Within PET-OMat-S (machine-learned potential), GaHgInSe4 (space group Aem2) is found to have a compression modulus of 27 GPa.
As measured, unstrained InN (rocksalt, Fm-3m) has a bulk modulus of 170 GPa. rock-salt indium(III) nitride (space group Fm-3m) (at the lattice parameters of HfN) was studied in optB88-vdW, where its compression modulus equals 295 GPa.
Co4SiGe3 (space group R3) was studied in SevenNet-l3i5 (machine-learned potential), where its compression modulus equals 165 GPa.
Within PBE, B4GaTa (space group Pmmm) is found to have a compression modulus of 218 GPa.
Al7LaN8 (space group P4/mmm) was studied in PET-OMat-S (machine-learned potential), where its compression modulus equals 154 GPa.
As measured, Co (Fm-3m) has a bulk modulus of 182 GPa (300 K). Co (space group Fm-3m) was studied in LDA, where its compression modulus equals 273 GPa.
Within MACE-MPA-0 (machine-learned potential), GeHfNbO8Zr (space group I-4) is found to have a compression modulus of 197 GPa.
Experiment gives CoSi2 (Fm-3m) a bulk modulus of 158 GPa (298 K, 660 Å film on Si(100), from fitted C11 and C12, Brillouin scattering). Within PBE, fluorite-type cobalt disilicide is found to have a compression modulus of 178 GPa.
AlZn2Zr (space group P4/mmm) (at the lattice parameters of ZrZn2Ga) was studied in MACE-MPA-0 (machine-learned potential), where its compression modulus equals 117 GPa.
AuCoSn8 (space group C222) was studied in MACE-MPA-0 (machine-learned potential), where its compression modulus equals 56 GPa.
In experiments on unstrained ThC (Fm-3m), the bulk modulus is 109 GPa. thorium(IV) carbide (space group Fm-3m) (at the lattice parameters of ThN) was studied in MACE-MPA-0 (machine-learned potential), where its compression modulus equals 193 GPa.
Within PBEsol, Al3Ni (space group Pm-3m) is found to have a compression modulus of 131 GPa.